Calculated properties

At the a learned potential, on a structure that the potential relaxed and DFT didn't level, GePSe3 [No. 14] shows a MLIP-relaxed volume (no DFT relaxation) of 24.48 A^3/atom, a formation energy from a machine-learning potential on its own relaxed structure without DFT relaxation of -0.164 eV per atom and a MLIP energy above competing phases (MLIP-relaxed structure, no DFT relaxation) of 68 meV per atom. According to DFT-r2SCAN, SrRb3IO6 [No. 167] has an area-averaged γ of the equilibrium crystal shape (ECS) of 0.43 J m-2, a fractional area of the dominant set of symmetry-equivalent faces on the Wulff polyhedron of 77 %, a degree of flatness of the equilibrium particle shape of 1, an elongation of the Wulff shape of 3.19, a sphericity of the equilibrium crystal shape of 0.79 and an E_form (5 nm NP) of -1.510 eV per atom. According to DFT-r2SCAN, Sn2La6C [No. 225] has an elastic shear modulus of 21 GPa and a Young's modulus of 55 GPa. At the DFT-r2SCAN level, ordered HfGa0.5Al0.5 [No. 12] shows a formation energy of -0.49 eV per atom. As measured, Nb2PbO6 (Amm2) has a Young's modulus of 45 GPa (ceramic, approximate, longitudinal direction, ultrasonic frequency). At the r2SCAN+rVV10 level, Nb2PbO6 [No. 15] shows an elastic shear modulus of 57 GPa and a Young's modulus of 146 GPa. At the r2SCAN+rVV10 level, BiTi2(0 0 1) surface [No. 139] shows a surface energy σ of 0.69 J m-2. In the lab, In0.5Ga0.5P (alloy, F-43m) shows a band gap of 1.9 eV (298 K, direct, random alloy (disordered Ga/In)). In the lab, In0.5Ga0.5P (phase not stated) shows a band gap of 1.83 eV (p-type). According to QSGW with the vertex, ordered In0.5Ga0.5P [No. 112] has a fundamental gap from vertex-corrected quasiparticle self-consistent GW of 1.95 eV and a minimum vertical gap E_g,dir at the vertex-corrected QSGW level of 1.95 eV. At the DFT-r2SCAN level, Nb4Ba3O13(0 0 1) surface [No. 123] shows a surface energy σ of 0.00 J m-2. According to DFT-r2SCAN, TiSrBaO4 [No. 129] has a volume of 14.4 A^3/atom. At the optB86b-vdW level, Al2MgSe4 [No. 166] shows a formation energy of -0.98 eV per atom. Measurements on Zr3N4 (Pnma) find a Young's modulus of 171.5 GPa (film, mean of five paired hardness and modulus readings). At the DFT-r2SCAN level, Zr3N4 [No. 214] shows an elastic shear modulus of 102 GPa and a Young's modulus of 259 GPa. At the r2SCAN+U ΔSCF, scaled to measurement level, Ga2MgLuSrSe6F [No. 149] shows an estimated energy of the first Ce³⁺ 4f–5d absorption band of 2.46 eV. According to HSE06 (on a learned potential's structures, which DFT didn't relax again where its forces were small, with any size correction from that potential's own relaxations, and in HSE06's lattice), WMg3O6 [No. 206] (ion: Cu, by: interstitial, directions: 1) has a HSE06-calculated migration energy E_m of Cu_i along the easiest route of 0.64 eV. According to r2SCAN+rVV10, GdSnI8O23F [P1] has an elastic shear modulus of 16 GPa and a Young's modulus of 41 GPa. According to r2SCAN+rVV10, ReCu2Br6 [No. 34] has a net magnetic moment μ of 0.00 μB/atom. According to DFT-r2SCAN, NaPd2Pt6Si6 [Cmm2] has a crystallographic density D_x of 10.31 g/cm3, an E_compound − E_competing phases of 104 meV per atom, a cohesive energy E_c of 5.39 eV per atom and a DOS(E_F) of 0.27 per eV per atom.